Simulation summary

Formula, Symmetry, System, observed, Theory, Bulk modulus [GPa]
rutile niobium dioxide, -, -, "NbO2 (tetragonal, I41/a): bulk modulus = 234.19 GPa (296 K, isothermal, Hill average from single-crystal constants, ultrasonic pulse)", MACE-MPA-0 (machine-learned potential), 230
tetragonal AlCuPt6, P4/mmm, -, -, MACE-MPA-0 (machine-learned potential), 218
B5AlN6, P3m1, -, -, PET-OMAD-S (machine-learned potential), 319
orthorhombic PbZnCdO4, Pmma, -, -, r²SCAN, 138
orthorhombic Ga2In3N3As2, Imm2, -, -, PET-OMat-S (machine-learned potential), 88
tetragonal GaTlF4, I-4m2, -, -, LDA, 36
tetragonal InLuLi2O4, I-4m2, -, -, r²SCAN, 102
cubic CoHfBe2, Fm-3m, -, -, PBEsol, 163
CoAg3, P-6m2, -, -, MACE-MPA-0 (machine-learned potential), 100
L12 Cu3Au, -, -, bulk modulus = 152 GPa, PBE, 140
rhombohedral RuZnAs2, R3m, -, -, MACE-MPA-0 (machine-learned potential), 64
ZrPN3, Amm2, -, -, r²SCAN, 174
orthorhombic ordered Mg0.625Cd0.375S, Cmm2, -, -, PET-MAD-S 1.6 (machine-learned potential), 59
tetragonal Ti2CaSr2O7, I4mm, -, -, rigid-ion Morse (force field), 142
cubic titanium, Fm-3m, -, Ti (P63/mmc): bulk modulus = 107.7 GPa (293 K), revPBE, 102
wurtzite AlP, P63mc, -, AlP (F-43m): bulk modulus = 95 GPa, r²SCAN, 90
tetragonal AlGa2As3, I-4m2, -, -, PBE, 63
Al8P7N, R3m, -, -, MACE-MPA-0 (machine-learned potential), 98
trigonal GaBiAu2O4, P-3m1, -, -, MACE-MPA-0 (machine-learned potential), 97
Fe3Ag, Pm-3m, -, -, PBEsol, 179
cubic ruthenium metal, Fm-3m, -, Ru (P63/mmc): bulk modulus = 321 GPa, CHGNet 0.3.0 (machine-learned potential), 284
orthorhombic ordered InP0.4As0.6, Imm2, -, -, PET-MAD-S 1.6 (machine-learned potential), 59
TiIn, P4/mmm, -, -, r²SCAN, 106
cubic Co4VTa, F-43m, -, -, MACE-MPA-0 (machine-learned potential), 192
orthorhombic yttrium tantalate, Cmmm, -, -, SevenNet-0 (machine-learned potential), 164
hexagonal MoWS2Se2, P-6m2, -, -, LDA, 59
Co3Ni2Si10, C2/m, -, -, MACE-MPA-0 (machine-learned potential), 189
monoclinic Ge4SSeTe2, C2/m, -, -, PET-OMat-S (machine-learned potential), 50
trigonal MoTiC, P3m1, -, -, SevenNet-l3i5 (machine-learned potential), 204
InGaAlP3, Cm, -, -, PBEsol, 79
tetragonal ordered Sc0.5Ga0.5N, P4/mmm, at 6 GPa, -, PBE, 216
TiCr2Ta3C6, P3, -, -, SevenNet-0 (machine-learned potential), 193